Formation energy: theory against experiment

211 MAX phase V2AlC. Calculations give -0.59 eV/atom with r²SCAN, -0.582 eV/atom with LDA, -0.618 eV/atom with HSE, -0.55 eV/atom with SevenNet-0 (machine-learned potential) and -0.58 eV/atom with GGA-PBEsol. Measurements give -188.3 kJ/mol, or -0.4879 eV/atom (formation enthalpy, 298 K, from measured equilibrium temperature) and -188 kJ/mol, or -0.488 eV per atom (formation enthalpy, give or take 0.037, at 298 K, from a reaction's equilibrium temperature).

beta-AlH3. Calculations give -0.058 eV/atom with r²SCAN, -0.046 eV/atom with HSE, -0.022 eV/atom with PBE+D3, -0.015 eV/atom with PET-OMAD-S (machine-learned potential) and -0.013 eV/atom with GGA-PBE. Experiment gives -8.001 kJ/mol, or -0.02073 eV/atom (formation enthalpy, powder, DSC) and -7.99 kJ/mol, or -0.0207 eV per atom (formation enthalpy, by differential scanning calorimetry).

gahnite (ZnAl2O4). Calculations give -2.702 eV/atom with GGA-PBEsol, -2.573 eV/atom with revPBE+D3, -2.897 eV/atom with r²SCAN, -2.779 eV/atom with PBE0 and -2.797 eV/atom with rVV10. Measurements give -2071 kJ/mol, or -3.0668 eV/atom (formation enthalpy, 298 K), -2067 kJ/mol, or -3.06 eV/atom (formation enthalpy, cubic) and -2071.1 kJ/mol, or -3.0665 eV/atom (formation enthalpy, cubic, 298 K).

Bi2Te2Se (R-3m). Calculations give -0.276 eV/atom with LDA, -0.364 eV/atom with PET-MAD-S 1.6+D3(BJ) (machine-learned potential), -0.331 eV/atom with HSE06+D3, -0.328 eV/atom with vdW-DF-cx and -0.305 eV/atom with PBE+D3(BJ). Experiment gives -112 kJ/mol, or -0.232 eV/atom (formation enthalpy) and -102 kJ/mol, or -0.211 eV per atom (formation enthalpy, at 298 K, by electromotive force measurements).

ReSi2 (I4/mmm). Calculations give -0.151 eV/atom with r²SCAN, -0.169 eV/atom with r2SCAN+rVV10, -0.182 eV/atom with GGA-PBE and -0.281 eV/atom with GGA-PBEsol. Experiment gives -90.4 kJ/mol, or -0.312 eV/atom (formation enthalpy, tetragonal, 298 K, uncertainty 31.4 kJ/mol) and -16.6 kcal/mol, or -0.24 eV/atom (formation enthalpy, tetragonal).

Tl5Te3 (I4/mcm). Calculations give -0.338 eV/atom with r2SCAN+rVV10, -0.277 eV/atom with GGA-PBE and -0.347 eV/atom with r²SCAN. Experiment gives -215 kJ/mol, or -0.278 eV/atom (formation enthalpy, experimental value quoted from earlier work), -173 kJ/mol, or -0.224 eV/atom (formation enthalpy, experimental value quoted from earlier work) and -216.7 kJ/mol, or -0.2807 eV/atom (formation enthalpy, 298 K).

Dy2WO6 (C2/c). Calculations give -3.337 eV/atom with r²SCAN. In the lab it is -2866 kJ/mol, or -3.3 eV/atom (formation enthalpy, 298 K).

NiCr2O4 (Fd-3m). Calculations give -2.101 eV/atom with HSE, -2.112 eV/atom with PBE0, -1.617 eV/atom with GGA-PBEsol, -1.593 eV/atom with GGA-PBE and -2.044 eV/atom with r²SCAN. Experiment gives -1375.7 kJ/mol, or -2.0369 eV/atom (formation enthalpy, cubic, 298 K).

HgO (P3221). Calculations give -0.404 eV/atom with r2SCAN+D3(BJ), -0.445 eV/atom with r2SCAN+rVV10, -0.326 eV/atom with PBE+D4, -0.289 eV/atom with HSE06+D3 and -0.704 eV/atom with LDA. Measurements give -21.4 kcal/mol, or -0.464 eV/atom (formation enthalpy, hexagonal, 298 K).

alpha-Sr3(PO4)2. Calculations give -3.162 eV/atom with r²SCAN, -3.011 eV/atom with HSE, -3.338 eV/atom with LDA, -3.008 eV/atom with GGA-PBEsol and -3.028 eV/atom with PBE0. In the lab it is -985.4 kcal/mol, or -3.287 eV/atom (formation enthalpy, 298 K), -987.3 kcal/mol, or -3.293 eV/atom (formation enthalpy, 298 K) and -980 kcal/mol, or -3.27 eV/atom (formation enthalpy, 298 K).

(NH4)2CrO4 (C2/m). Calculations give -0.968 eV/atom with r2SCAN+rVV10. Measurements give -1167.3 kJ/mol, or -0.80655 eV/atom (formation enthalpy, 298 K).

stibnite Sb2S3 (Pnma). Calculations give -0.264 eV/atom with GGA-PBE, -0.26 eV/atom with HSE, -0.297 eV/atom with GGA-PBEsol, -0.306 eV/atom with r²SCAN and -0.311 eV/atom with LDA. In the lab it is -141.8 kJ/mol, or -0.2939 eV/atom (formation enthalpy, 298 K) and -36 kcal/mol, or -0.312 eV/atom (formation enthalpy, 298 K).